DFT results

[SevenNet-0 (machine-learned potential)] Ti3Nb2Cr3N8 [Pm] (remark: without LO-TO splitting): highest zone-center phonon frequency = 629 cm-1
[RPBE] Al2NP [P-4m2], on the lattice of Ga2NP (remark: without LO-TO splitting): highest zone-center phonon frequency = 450 cm-1
[PBE] RbNaH2O2 [Pm] (remark: without LO-TO splitting): highest zone-center phonon frequency = 3725 cm-1
[PET-OMat-S (machine-learned potential)] Cd6SSe2Te3 [C2/m] (remark: without LO-TO splitting): highest zone-center phonon frequency = 159 cm-1
[LDA] TlAlSb2 [P-4m2] (remark: without LO-TO splitting): highest zone-center phonon frequency = 298 cm-1
[r2SCAN] MnLi [Pm-3m], at the lattice parameters of MnV (remark: without LO-TO splitting): highest zone-center phonon frequency = 502 cm-1
[SevenNet-0 (machine-learned potential)] Ba2NI [R-3m] (remark: without LO-TO splitting): highest zone-center phonon frequency = 285 cm-1
[MACE-MPA-0 (machine-learned potential)] Ta2WAl9 [Fmmm] (remark: without LO-TO splitting): highest zone-center phonon frequency = 384 cm-1
[PBE] AlTaO4 [Cmmm], under +3.6% shear between [100] and [001] (remark: without LO-TO splitting): highest zone-center phonon frequency = 822 cm-1
[r2SCAN] VS2, free-standing 2D crystal (remark: without LO-TO splitting): highest zone-center phonon frequency = 443 cm-1
[PBEsol] Zr2P2ClBr, free-standing 2D crystal (remark: without LO-TO splitting): highest zone-center phonon frequency = 395 cm-1
[rVV10] GeIn2Sb2Te7 [P3m1] (remark: without LO-TO splitting): highest zone-center phonon frequency = 156 cm-1
[PET-OMat-S (machine-learned potential)] SnSi4C5 [I-4m2] (remark: without LO-TO splitting): highest zone-center phonon frequency = 858 cm-1
[PBE] TiSiC2 [P63mc], ε_[1-100] = -4.5%, uniaxial (remark: without LO-TO splitting): highest zone-center phonon frequency = 793 cm-1
[PBE] tetragonal SrC2 [I4/mmm], -1.5% uniaxial strain along [110] (remark: without LO-TO splitting): highest zone-center phonon frequency = 1860 cm-1; vs measured: unstrained SrC2 (I4/mmm): highest zone-centre phonon = 1850 cm⁻¹ (powder)
[PBE] Al3AsSb2 [Imm2], -3% equibiaxial strain in (001), other strain components zero (remark: without LO-TO splitting): highest zone-center phonon frequency = 360 cm-1
[PBEsol] SiGe3C4 [P-43m], under biaxial strain of +3% in the (111) plane (remark: without LO-TO splitting): highest zone-center phonon frequency = 745 cm-1
[PBE] CdPbBi2 [P-4m2] (remark: without LO-TO splitting): highest zone-center phonon frequency = 90 cm-1
[PET-OMat-S (machine-learned potential)] NbP [I41md] (remark: without LO-TO splitting): highest zone-center phonon frequency = 367 cm-1; vs measured: highest zone-centre phonon = 389.2 cm⁻¹ (non-centrosymmetric body-centred tetragonal (NbAs type), single crystal, 300 K, polarized micro-Raman)
[GFN1-xTB (tight binding)] zinc-blende GaAs [F-43m] (remark: without LO-TO splitting): highest zone-center phonon frequency = 212 cm-1; vs measured: highest zone-centre phonon = 269.1 cm⁻¹ (polycrystal, 295 K, micro-Raman)
[EAM (force field)] CsCl-type MgPd [Pm-3m], ε_[001] = +3%, uniaxial (remark: without LO-TO splitting): highest zone-center phonon frequency = 289 cm-1
[PBEsol] RuCuTi2 [P4/mmm] (remark: without LO-TO splitting): highest zone-center phonon frequency = 318 cm-1
[r2SCAN] zinc-blende CdTe [F-43m], +0.75% biaxial strain in the (001) plane (remark: without LO-TO splitting): highest zone-center phonon frequency = 136 cm-1; vs measured: unstrained CdTe (F-43m): highest zone-centre phonon = 141 cm⁻¹ (Raman scattering)
[PBEsol] Pb4C3Ge [P-4m2] (remark: without LO-TO splitting): highest zone-center phonon frequency = 492 cm-1